{"formula": "Mg3GaN3", "sg": "P2/m", "xc": "AFQMC on the volume (with the RPA's size correction)", "V_0 (AFQMC) [Å³ per atom]": 12.23, "auxiliary-field quantum Monte Carlo correction to the volume [%]": 0.8, "AFQMC bulk modulus [GPa]": 132}
{"formula": "monoclinic SrC₂", "xc": "AFQMC on the volume (with the RPA's size correction)", "V_0 (AFQMC) [Å³ per atom]": 19.11, "auxiliary-field quantum Monte Carlo correction to the volume [%]": -0.8, "AFQMC bulk modulus [GPa]": 50, "observed": "volume 19.25 Å³/atom (diffraction)"}
{"formula": "cubic NbKF₆", "sg": "Fm3̄m, no. 225", "xc": "AFQMC on the volume (with the RPA's size correction)", "V_0 (AFQMC) [Å³ per atom]": 22.87, "auxiliary-field quantum Monte Carlo correction to the volume [%]": -2.9, "observed": "NbKF6 (P-4c2): volume 16.85 Å³/atom (diffraction)"}
{"formula": "tetragonal TiThO₄", "sg": "I4₁/a, no. 88", "xc": "AFQMC on the volume (with the RPA's size correction and r2SCAN's curve)", "V_0 (AFQMC) [Å³ per atom]": 13.08, "AFQMC bulk modulus [GPa]": 178}
{"formula": "tetragonal AgAcOSe", "sg": "P4/nmm, no. 129", "xc": "AFQMC on the volume (with the RPA's size correction)", "V_0 (AFQMC) [Å³ per atom]": 21.04, "auxiliary-field quantum Monte Carlo correction to the volume [%]": -1.6, "AFQMC bulk modulus [GPa]": 66}
{"formula": "Ge-I", "xc": "AFQMC on the volume (with the RPA's size correction)", "V_0 (AFQMC) [Å³ per atom]": 22.46, "auxiliary-field quantum Monte Carlo correction to the volume [%]": -1.6, "AFQMC bulk modulus [GPa]": 85, "observed": "volume 22.64 Å³/atom (298 K, diffraction), bulk modulus 75 GPa (4-coordinated)"}